According to r²SCAN, Ga4Si (C2/m, monoclinic) has a volume of 19.7 Å³ per atom.
At the r2SCAN+rVV10 level, VBiSiO6 (P2_1/c, monoclinic) shows a volume of 13.1 Å³ per atom.
According to r²SCAN, germanium(IV) nitride (I-43d, cubic) has a volume of 11.3 Å³ per atom.
At the r2SCAN+rVV10 level, Ti2SiO6 (I-4, tetragonal) shows a volume of 12.7 Å³ per atom.
According to r²SCAN, Ag4RuO5 (C2/c) has a volume of 14.0 Å³ per atom.
At the r²SCAN level, BaCr2O4 (Fd-3m) shows a volume of 13.3 Å³ per atom. Experiment gives BaCr2O4 (Pmmn) a volume of 13.37 Å³/atom (diffraction).
At the r²SCAN level, ZrLu2O5 (P2_1/c, monoclinic) shows a volume of 12.9 Å³ per atom.
According to r2SCAN+U, MnCaSiO5 (C2/c, monoclinic) has a volume of 10.9 Å³ per atom.
At the r²SCAN level, calcium magnesium oxide (Pmmn, orthorhombic) shows a volume of 11.6 Å³ per atom.
According to r²SCAN, FeMn2S3 (I-4m2, tetragonal) has a volume of 20.5 Å³ per atom.
According to r2SCAN+rVV10, Bi2SiS5 (P2_1/c, monoclinic) has a volume of 26.5 Å³ per atom.
According to r²SCAN, Ir5BaB3 (Cm, monoclinic) has a volume of 15.4 Å³ per atom.
At the r²SCAN level, Al2HfGe (I4/mmm, tetragonal) (no spin) shows a volume of 16.9 Å³ per atom.
At the r2SCAN+rVV10 level, Sn2In2O5 (C2/m, monoclinic) shows a volume of 16.9 Å³ per atom.
At the r²SCAN level, Y2MgRuO6 (P21/c) shows a volume of 11.4 Å³ per atom.
At the r2SCAN+rVV10 level, La3NbS5 (Pnma) shows a volume of 22.0 Å³ per atom.
At the r²SCAN level, Sc3Ge (Cmcm, orthorhombic) shows a volume of 22.2 Å³ per atom.
According to r²SCAN, Ca2Sr3O5 (Cmmm, orthorhombic) has a volume of 16.5 Å³ per atom.
At the r²SCAN level, AlGaFe2 (I4/mmm, tetragonal) shows a volume of 12.7 Å³ per atom.
According to r²SCAN, NiCu2Na4F10 (P2_1, monoclinic) has a volume of 11.8 Å³ per atom.
At the r2SCAN+U level, VCu3O5 (P-1, triclinic) shows a volume of 10.5 Å³ per atom.
At the r²SCAN level, AlBeMn4B4 (Pmmm, orthorhombic) shows a volume of 9.0 Å³ per atom.
At the r2SCAN+U level, MgTiB2O6 (P-31c, trigonal) shows a volume of 9.2 Å³ per atom.
According to r²SCAN, AlAcO3 (Pm-3m, cubic) has a volume of 11.5 Å³ per atom.
At the r2SCANh level, Ga6Sr4O9Cl8 (R-3, rhombohedral) shows a volume of 17.8 Å³ per atom.
According to r²SCAN, cesium auride (Cmcm, orthorhombic) (no spin) has a volume of 40.1 Å³ per atom. Experiment gives CsAu (Pm-3m) a volume of 38.60 Å³/atom (293 K, diffraction).
According to r²SCAN, SrNi4BeSi3 (Cmcm) has a volume of 13.8 Å³ per atom.
According to r2SCAN+D4, Zr2Pt2GeSi (P21/m) has a volume of 16.6 Å³ per atom.
At the r²SCAN level, Li4SeO5 (I4/m) shows a volume of 8.4 Å³ per atom.
According to r2SCAN+rVV10, Tl3In2O5(OH)5 (Pmn21) has a volume of 10.6 Å³ per atom.
According to r²SCAN, MnSi2P4 (Cm, monoclinic) has a volume of 15.8 Å³ per atom.
At the r²SCAN level, Nb2CaO4 (Pbcm, orthorhombic) shows a volume of 12.6 Å³ per atom. Experiment gives it a volume of 12.55 Å³/atom (diffraction).